{"compound": "Ba2Ge", "space_group": "Pnma", "system": "gallium-for-germanium substitution, sublattice concentration 1/8", "method": "DFT (PBEsol)", "substitution energy [eV]": 1.00}
{"compound": "Ni3Zn2Al (101)", "space_group": "P4/mmm", "system": "10.7-Å-thick slab", "method": "DFT (PBE)", "mean distance to the nearest neighbour [Å]": 2.462, "distance between the film's outermost nuclei [Å]": 9.722, "shortest distance between two atoms [Å]": 2.396}
{"compound": "Pt2Pd4Si3", "space_group": "Amm2", "system": "Zn substituting for Pd (site 1 of 3), 1 in 16", "method": "LAK", "density of states within about 0.4 eV of the Fermi level [states/eV per atom]": 0.159}
{"compound": "In2Sc3N5", "space_group": "C2/m", "method": "PET-MAD-S 1.6 (machine-learned potential)", "formation energy [eV/atom]": -1.30}
{"compound": "Cd6Zn4S6Te3Se", "space_group": "P1", "method": "DFT (PBEsol)", "mean distance from Te to its 4 nearest neighbours [Å]": 2.716}
{"compound": "GeS", "space_group": "R3m", "system": "neutral S vacancy, 32-atom cell, S-rich", "method": "optB88-vdW", "remark": "doubtful: it includes the strain energy of another functional's geometry", "formation energy [eV]": 2.05}
{"compound": "FeCoPtNi", "space_group": "Pmmm", "system": "gold-for-platinum substitution, biaxial ε_∥ = -1% on (001) ≡ {001}_tet, 12.5% Au", "method": "DFT (PBE)", "density of states within about 0.4 eV of the Fermi level [states/eV per atom]": 0.806, "spin polarisation near the Fermi level [%]": -48.77, "net spin moment of the cell [μB]": 44.68, "largest spin moment on one atom [μB]": 2.907}
{"compound": "Ni2AuSn", "space_group": "Fm-3m", "method": "DFT (PBE)", "density of states within about 0.2 eV of the Fermi level [states/eV per atom]": 0.517, "mean Fermi velocity [10⁵ m/s]": 6.811}
{"compound": "zinc-blende cadmium telluride", "space_group": "F-43m", "method": "optB88-vdW", "volume [Å³/atom]": 36.6, "lab value": "volume 34.01 Å³/atom (diffraction)"}
{"compound": "NbZrN2 (11-20)", "space_group": "P-6m2", "system": "4.6-Å-thick slab", "method": "DFT (r2SCAN)", "calculated band gap [eV]": 0.00}
{"compound": "InGaNAs (11-20)", "space_group": "P3m1", "system": "7.6-Å-thick slab", "method": "DFT (LDA)", "ionization energy [eV]": 5.35}
{"compound": "Na2NbSbO6", "space_group": "R3", "method": "DFT (LDA)", "shear modulus (Hill average) [GPa]": 40.95, "Young's modulus (Hill average) [GPa]": 106.1, "highest zone-centre vibration of the computed cell [cm⁻¹]": 721.9, "energy of mixing from NaNbO3 and NaSbO3 in the R-3 structure [meV/atom]": 50.00, "Poisson's ratio (Hill average)": 0.295, "longitudinal speed of sound in a polycrystal [km/s]": 5.488}
{"compound": "InAlO3", "space_group": "R32", "method": "DFT (PBEsol)", "density [g/cm³]": 5.951, "mean distance to the nearest neighbour [Å]": 1.973, "lattice constant a [Å]": 5.192, "lattice constant c [Å]": 13.61, "mean distance from In to its 6 nearest neighbours [Å]": 2.181}
{"compound": "zinc-blende gallium arsenide (110)", "system": "22.0-Å-thick slab", "method": "bond-order (force field)", "surface energy [J/m2]": 1.09, "lab value": "surface energy 0.86 J/m² (zinc-blende, (110) face)"}
{"compound": "AlNO4", "space_group": "P21", "method": "PBE0@PBE", "calculated smallest direct gap [eV]": 8.521}
{"compound": "GeSi5", "space_group": "P3m1", "system": "arsenic-for-germanium substitution (site 2 of 2), sublattice concentration 1/6", "method": "vdW-DF", "calculated widest gap near the Fermi level [eV]": 0.461, "calculated gap between filled and empty levels [eV]": 0.000}
{"compound": "LuH3O3", "space_group": "P63", "system": "zirconium-for-lutetium substitution, sublattice concentration 1/4", "method": "DFT (r2SCAN)", "net spin moment of the cell [μB]": 1, "largest spin moment on one atom [μB]": 0.056}
{"compound": "Al2GeSiO7 (010)", "space_group": "Cm", "system": "3.9-Å-thick slab", "method": "SevenNet-l3i5+D3(BJ) (machine-learned potential)", "surface energy [J/m2]": 2.33}
{"compound": "MoWS4", "space_group": "P-6m2", "system": "antimony-for-molybdenum substitution, sublattice concentration 1/4", "method": "B3LYP", "calculated widest gap near the Fermi level [eV]": 0.347, "calculated gap between filled and empty levels [eV]": 0.000, "lab value": "undoped MoWS4 (alloy, P63/mmc): band gap 1.4 eV (photoluminescence at ambient conditions)"}
{"compound": "Cd2As2O7", "system": "(110) film, about 11 Å thick, with S for the outermost O", "method": "PBE0@PBE", "calculated smallest direct gap [eV]": 4.001}
{"compound": "In2PSb", "space_group": "R3m", "method": "PET-OMat-S (machine-learned potential)", "bulk modulus [GPa]": 44}
{"compound": "IrPtO4 (010)", "space_group": "Cmmm", "system": "6.5-Å-thick slab", "method": "DFT (PBE)", "work function [eV]": 6.37}
{"compound": "BAs", "system": "Ge substituting for As in a sheet, 1 in 16", "method": "DFT (PBEsol)", "substitution energy [eV]": 1.08}
{"compound": "TiCo", "space_group": "Pm-3m", "method": "DFT (r2SCAN)", "remark": "not the ground state", "net magnetic moment [μB/atom]": 0.44}
{"compound": "HfVN2", "space_group": "P-6m2", "system": "(11-20) surface, 8.9 Å film", "method": "DFT (PBE)", "surface energy [J/m2]": 1.94}
{"compound": "InGaTe2", "space_group": "R-3m", "method": "DFT (LDA)", "formation energy [eV/atom]": -0.25}
{"compound": "Mn3BiO8", "space_group": "R-3m", "system": "carbon-for-oxygen substitution (next to 3 Mn), sublattice concentration 1/16", "method": "BLYP", "remark": "doubtful: the moment doesn't fit the electron count, so bands are partly filled on this k-mesh", "net spin moment of the cell [μB]": 14.21, "largest spin moment on one atom [μB]": 2.577}
{"compound": "orthorhombic copper germanium selenide", "method": "DFT (PBEsol)", "volume [Å³/atom]": 21.1, "lab value": "Cu2GeSe3 (Cc): volume 21.48 Å³/atom (293 K, diffraction)"}
{"compound": "HfTaO4", "space_group": "P4/mmm", "method": "DFT (PBEsol)", "density of states within about 0.2 eV of the Fermi level [states/eV per atom]": 0.707}
{"compound": "Nb4InC3", "space_group": "P63/mmc", "method": "MACE-MPA-0 (machine-learned potential)", "formation energy [eV/atom]": -0.53}
{"compound": "Zr3TiN2 (010)", "space_group": "Amm2", "system": "7.7-Å-thick slab", "method": "DFT (LDA)", "work function [eV]": 3.65}
{"compound": "Hf2AlTiC4", "space_group": "Pmmm", "system": "neutral hafnium-site vacancy, 32-atom simulation cell, with respect to the elemental phases", "method": "MS2", "remark": "doubtful: it includes the strain energy of another functional's geometry", "formation energy [eV]": 8.83}